Simulation summary

DFT-PBEsol run on YScN₂ (C2/m, #12), +1.6% [100] uniaxial strain, lateral dimensions fixed finished: energy difference ΔE with respect to the unstrained lattice = 3.550 meV/atom, uniaxial tensile stress (negative in compression) = 5.758 GPa
LAK run on SrHfP₂ (R3̄m, #166), at 1 GPa finished: computed bandgap = 0.00 eV
MACE-MPA-0 (machine-learned potential) run on Co₅Pd (P3̄m1, #164) finished: ΔHf = 0.06 eV per atom
PW91 run on Sc2InGaO6 (R3) finished: CBM effective mass = 0.43 mₑ
DFT-PBEsol run on InGaAlP3 (Pmm2) finished: direction-averaged hole mass mh (harmonic mean) = 0.242 mₑ
SCAN run on ordered CdSe₀.₂₅Te₀.₇₅ (R3m, #160), (101̄0) in-plane biaxial strain of +1% finished: computed bandgap = 0.59 eV
MACE-MPA-0 (machine-learned potential) run on RuCo₄Si₁₀ (I4/mmm, #139) finished: mean atomic volume = 13.4 A^3/atom
SevenNet-l3i5 (machine-learned potential) run on ordered Si₀.₅Ge₂.₅N₄ (Pm, #6), under biaxial strain of +1.5% in the (001) plane, other dimensions fixed finished: energy difference ΔE with respect to the unstrained lattice = 6.996 meV/atom, mean in-plane stress σ∥ (positive = tensile) = 5.903 GPa
DFT-PBEsol run on BaFe₂P₂I₂ (Immm, #71), +0.5% [100] uniaxial strain finished: longest P–X distance (X = first-shell neighbor) = 2.091 angstrom, average strain perpendicular to the loading direction = -0.216 %
DFT (LDA) run on TlGaSeTe (R3m, #160) (remark: without LO-TO splitting) finished: highest optical phonon frequency at Γ = 239 cm⁻¹
GW (G₀W₀@PBE) run on InBr (indium monobromide) (Cmcm, #63) finished: computed direct band gap = 2.078 eV; vs experiment: smallest direct gap = 2.33 eV (2 K, polarised reflection)
DFT-PBEsol run on Hg₂MgSTe₂ (Imm2, #44), +2% [100] uniaxial strain, lateral dimensions fixed (remark: without LO-TO splitting) finished: highest optical phonon frequency at Γ = 300 cm⁻¹
LDA (VWN) run on Sc₂AlP₃ (P6̄m2, #187), at 5 GPa finished: DOS within ~0.2 eV of EF = 0.198 states/eV per atom
DFT-r2SCAN run on Zr₂AlC MAX phase, at 3 GPa finished: mean atomic volume = 17.0 A^3/atom
HSE06@PBE run on Ba₂BiTaS₆ (R3̄, #148) finished: computed direct band gap = 1.866 eV
DFT-PBEsol run on Y₈O₈STe₃ (P4/mmm, #123), at 4 GPa finished: computed direct band gap = 1.612 eV
DFT-PBEsol run on WTiO₄ (Cmmm, #65), (001) in-plane biaxial strain of -0.75% finished: mean atomic volume = 10.7 A^3/atom
PET-OMat-S (machine-learned potential) run on Ba₃SnTi₂O₉ (P4/mmm, #123), -1.6% [001] uniaxial strain finished: energy difference ΔE with respect to the unstrained lattice = 2.491 meV/atom, uniaxial tensile stress (negative in compression) = -3.720 GPa
PET-OMat-S (machine-learned potential) run on Sr5Si3 (I4/mcm), +1.5% biaxial strain in the (001) plane, other dimensions held finished: energy difference ΔE with respect to the unstrained lattice = 2.948 meV/atom, mean in-plane stress σ∥ (positive = tensile) = 1.018 GPa
DFT-PBEsol run on CuGaAl (Fmmm, #69) finished: density = 6.048 g/cm^3, mean NN distance = 2.526 angstrom, unit cell dimension a = 4.868 angstrom, unit-cell edge length b = 8.487 angstrom, length of lattice vector c = 8.519 angstrom, average of the 15 shortest interatomic distances from the Ga site = 2.930 angstrom
DFT-PBE run on Ta2Nb3C5 (P-6m2), on the lattice of Ta2Nb3N5 finished: DOS within ~0.2 eV of EF = 0.714 states/eV per atom
HSE06@PBE run on Li₂PbGeTe₄ (I4̄, #82) finished: computed bandgap = 0.58 eV
DFT-r2SCAN run on Rh₂Ni (P3̄m1, #164) (remark: doubtful: it includes the strain energy of another functional's geometry) finished: ΔHf = 0.07 eV per atom
GW (G₀W₀@PBE) run on delafossite copper(I) aluminate (R3̄m, #166) finished: computed direct band gap = 3.517 eV
DFT-PBE run on WMoO6 (P4/nmm) (remark: without LO-TO splitting) finished: highest optical phonon frequency at Γ = 1029 cm⁻¹
DFT-r2SCAN run on α-Ti (P63/mmc), +5.4% shear strain between [0001] and [1-100] finished: lowest optical phonon frequency at Γ (imaginary shown as negative) = 137.7 cm⁻¹
PET-MAD-S 1.6 (machine-learned potential) run on ordered Ta₀.₂Nb₀.₈N (Cm, #8) (remark: without LO-TO splitting) finished: highest optical phonon frequency at Γ = 619 cm⁻¹
DFT-PBE run on GeSi₂O₆ (C2, #5), +2% [001] uniaxial strain finished: lowest optical phonon frequency at Γ (imaginary shown as negative) = 113.1 cm⁻¹
PET-MAD-S 1.6 (machine-learned potential) run on Zr2CN (P4/mmm), +2.25% uniaxial strain along [100], other dimensions held finished: energy difference ΔE with respect to the unstrained lattice = 7.676 meV/atom, uniaxial tensile stress (negative in compression) = 8.669 GPa
DFT-PBEsol run on BaRhAgAs2 (I-4m2), +1.5% biaxial strain in the (001) plane finished: DOS within ~0.2 eV of EF = 0.597 states/eV per atom, energy difference ΔE with respect to the unstrained lattice = 2.331 meV/atom, mean in-plane stress σ∥ (positive = tensile) = 1.154 GPa
DFT-PBEsol run on α-thallium metal, at 4.5 GPa finished: DOS within ~0.2 eV of EF = 0.410 states/eV per atom, average band velocity magnitude at EF = 11.72 10⁵ m/s
MACE-MPA-0 (machine-learned potential) run on Tm₄CdHgS₈ (F4̄3m, #216) finished: ΔHf = -1.61 eV per atom